Calculated properties

formula; space group; system; measured; method; remark; result
CrB-type NiB; -; -; volume 8.02 Å³/atom (diffraction); AM05; -; volume 8 Å³ per atom
Cs4GaI5; I4, tetragonal; -; -; MACE-MPA-0 (machine-learned potential); -; volume 56 Å³ per atom
V5Ru; Cmmm; -0.75% biaxial strain in the (100) plane; -; r2SCAN; -; volume 13 Å³ per atom
SrVF6; R-3m, rhombohedral; (11-20) plane strained biaxially by +2%; -; HSE06; -; "largest spin moment on one atom 0.827 μB; energy relative to the unstrained cell -1.343 meV/atom; mean in-plane stress, positive in tension 0.220 GPa"
K3RbGe2As4; Cm, monoclinic; -; -; AM05; doubtful; mean electron mass 0.98 electron masses
Ni6Cu2C; Fm-3m, cubic; -; -; MS-PBEl; -; volume 10 Å³ per atom
Ba2Mg3Si; R-3m; -; -; HSE06; -; lowest optical phonon at the zone centre (negative if imaginary) 34.94 cm⁻¹
SnCd4Se2Te3; R3m, rhombohedral; -; -; PBEsol; without LO-TO splitting; top optical phonon 155 cm⁻¹
Ti3Pd5; P4/mmm, tetragonal; -; -; PET-MAD-S 1.6 (machine-learned potential); without LO-TO splitting; top optical phonon 235 cm⁻¹
YGe3; Cmcm, orthorhombic; +2% [010] uniaxial strain; -; v2-sregTM; -; theoretical band gap 0.0 eV
InBiO2; P63/mmc; -2.4% biaxial strain in the (11-20) plane; -; r2SCAN+SOC; doubtful; energy relative to the unstrained cell 13.79 meV/atom
NbWMo2; P4/mmm, tetragonal; -; -; PBEsol; -; resistivity at 300 K 4 μΩ cm
HgZn3S3Se; R3m, rhombohedral; -; -; PBEsol; -; elastic Debye temperature 263.5 K
InVO4; Cmcm, orthorhombic; +0.8% [100] uniaxial strain; -; r2SCAN; -; "lowest optical phonon at the zone centre (negative if imaginary) 107.5 cm⁻¹; mean electronic relative permittivity 3.872; long-wavelength refractive index (mean over directions) 1.968"
K2CdO2; I4/mmm, tetragonal; -; -; mBEEF; -; mean electron mass 0.77 electron masses
Pb4ZnSSe4; R3m, rhombohedral; -; -; PBEsol; without LO-TO splitting; top optical phonon 241 cm⁻¹
Li3AgSr4As4; I-42m, tetragonal; -; -; HSE06; -; theoretical band gap 1.2 eV
AlB2-type CrB2; -; (11-20) plane strained biaxially by +1.5%; unstrained CrB2 (P6/mmm): a = 2.972, c = 3.083 Å (single crystal, single-crystal neutron diffraction), density 5.22 g/cm³ (pycnometry); r2SCAN; -; "lattice constant a 3.011 Å; lattice constant c 3.102 Å; density 5.072 g/cm³; mean distance to the nearest neighbour 1.921 Å; shortest distance from Cr to its first shell of neighbours 2.316 Å; longest distance from Cr to its first shell of neighbours 2.338 Å"
Zr6PtSb2; P-62m, hexagonal; -; -; MS-B86bl; -; density of states within about 0.2 eV of the Fermi level 0.660 states/eV per atom
GeSnSSe; Cm; -; -; r2SCAN; doubtful: it relaxed to a cell whose proportions differ from the given one's by over 8%; "lowest optical phonon at the zone centre (negative if imaginary) 42.98 cm⁻¹; mean electronic relative permittivity 10.86; long-wavelength refractive index (mean over directions) 3.295"
K4CdBi2; R-3m, rhombohedral; -; -; SCAN; -; mean electron mass 0.19 electron masses
hexagonal FeGe; -; (10-10) plane strained biaxially by +3%; unstrained FeGe (cubic B20, P213): highest zone-centre phonon 290 cm⁻¹ (single crystal, far-infrared reflectivity); HSE06; without LO-TO splitting; top optical phonon 305 cm⁻¹
Nb2Mo3Al; R-3m, rhombohedral; -; -; HSE06; without LO-TO splitting; top optical phonon 489 cm⁻¹
AgCuZn2; P4/mmm, tetragonal; -; -; PBEsol; -; "density of states within about 0.2 eV of the Fermi level 0.244 states/eV per atom; mean Fermi velocity 12.11 10⁵ m/s; shear modulus (Hill average) 34.10 GPa; Young's modulus (Hill average) 93.78 GPa; elastic constant C11 140.3 GPa; elastic constant C12 116.1 GPa"